- tantalum pentoxide (Ta2O5) (Cmmm, orthorhombic), P2/m starting geometry: DFT (PBE) computed lowest direct band-gap energy E_dir 2.567 eV; vs lab value: Ta2O5 (Amm2): band gap 4.0 eV (powder, diffuse reflectance)
- CsRbTeI6 (F-43m): HSE06 hybrid DFT computed lowest direct band-gap energy E_dir 2.180 eV
- ordered In0.5Ga0.5N (P3m1, trigonal), +1.2% shear, axes [0001] and [1-100]: HSE06@PBE computed lowest direct band-gap energy E_dir 1.340 eV; vs lab value: In0.5Ga0.5N (alloy, wurtzite, P63mc): band gap 1.75 eV (film, 295 K, optical absorption)
- SiCO4 (Cmmm), at 5 GPa: HSE06@PBE computed lowest direct band-gap energy E_dir 4.158 eV
- Mo2SeTe3 (P3m1), -1% uniaxial strain along [0001]: DFT-LDA computed lowest direct band-gap energy E_dir 0.947 eV
- CsAg3S2 (C2/m, monoclinic): PBE+D4 computed lowest direct band-gap energy E_dir 0.489 eV
- nitratine (sodium nitrate), -0.75% (11-20) biaxial strain: DFT-LDA computed lowest direct band-gap energy E_dir 3.176 eV
- lanthanum copper oxysulfide (LaCuOS) (P4/nmm, tetragonal), +1.5% (110) biaxial strain: DFT (PBE) computed lowest direct band-gap energy E_dir 1.698 eV; vs lab value: unstrained LaCuOS (ZrCuSiAs type, P4/nmm): band gap 3.1 eV (direct)
- ordered Sc0.5Ga0.5N (R-3m, rhombohedral), at the lattice parameters of ScInN2: r2SCANh computed lowest direct band-gap energy E_dir 2.646 eV
- ordered CsBr0.5Cl0.5 (P4/mmm, tetragonal): GW (G0W0 from LDA) computed lowest direct band-gap energy E_dir 7.023 eV
- Sn5GeSi4 (Imm2): HSE06@PBE computed lowest direct band-gap energy E_dir 1.250 eV
- chalcopyrite beryllium silicon nitride (I-42d, tetragonal): PBE+D3(BJ) computed lowest direct band-gap energy E_dir 3.547 eV
- CaPbTi2O6 (Pmm2, orthorhombic): DFT (PBEsol) computed lowest direct band-gap energy E_dir 2.900 eV
- GeSi2N4 (P2_1/m, monoclinic), +0.8% (001) biaxial strain: GFN1-xTB (tight binding) computed lowest direct band-gap energy E_dir 3.798 eV
- PbSnI4, two-dimensional (2D) nanosheet: HSE06@PBE computed lowest direct band-gap energy E_dir 3.176 eV
- ordered In0.625Ga0.375Se0.75S0.25 (P3m1, trigonal), +1.6% uniaxial deformation along [0001], cell otherwise fixed: PBE+D3(BJ) computed lowest direct band-gap energy E_dir 0.608 eV
- ordered KTa0.5Nb0.5O3 (R3m, rhombohedral), -1.5% (11-20) biaxial strain: PBE0@PBE computed lowest direct band-gap energy E_dir 4.540 eV
- KCuTiN2 (P-4m2, tetragonal): DFT (PBEsol) computed lowest direct band-gap energy E_dir 1.322 eV
- cesium lead iodide (CsPbI3) (Pm-3m, cubic): DFT-LDA computed lowest direct band-gap energy E_dir 0.929 eV
- Pb2AsTaO6 (Amm2), -1% uniaxial strain along [001]: revPBE computed lowest direct band-gap energy E_dir 1.456 eV
- cubic perovskite rubidium magnesium fluoride: DFT-LDA computed lowest direct band-gap energy E_dir 7.629 eV
- cristobalite-like boron phosphate: HSE06@PBE computed lowest direct band-gap energy E_dir 9.627 eV
- Hf3Se5S, two-dimensional (2D) nanosheet: DFT (PBEsol) computed lowest direct band-gap energy E_dir 1.473 eV
- half-Heusler ScNiBi: DFT (PBE) computed lowest direct band-gap energy E_dir 1.062 eV
- ordered Ge0.1Si0.9 (R3m, rhombohedral), uniaxially strained by +1% along [1-100]: DFT (PBE) computed lowest direct band-gap energy E_dir 1.226 eV
- cubic strontium hafnate (Pm-3m, cubic): GW (G0W0 from PBE) computed lowest direct band-gap energy E_dir 5.748 eV; vs lab value: SrHfO3 (Pnma): band gap 6.1 eV (film, spectroscopic ellipsometry)
- Mg3N2O8 (P2_1/c, monoclinic), uniaxially strained by -1% along [001]: PBE0@PBE computed lowest direct band-gap energy E_dir 8.006 eV
- 24R-silicon carbide, at 8 GPa: r2SCAN meta-GGA computed lowest direct band-gap energy E_dir 3.247 eV; vs lab value: SiC (3C, F-43m) at ambient pressure: smallest direct gap 6.0 eV (298 K)
- tungsten trioxide (WO3) (Pm-3m, cubic): WC computed lowest direct band-gap energy E_dir 1.544 eV; vs lab value: WO3 (P21/c): smallest direct gap 3.5 eV (direct optical gap, photoelectrochemical)
- Ge2N2O (Cmc2_1, orthorhombic), -1.5% uniaxial deformation along [001], cell otherwise fixed: PBE0@PBE computed lowest direct band-gap energy E_dir 5.290 eV
- zinc-blende Si0.5Ge0.5 (F-43m, cubic), -0.8% (110) biaxial strain: DFT (PBEsol) computed lowest direct band-gap energy E_dir 1.709 eV
- rock-salt LiCl (Fm-3m): HSE06@PBE computed lowest direct band-gap energy E_dir 7.571 eV; vs lab value: band gap 9.5 eV (NaCl structure, approximate value)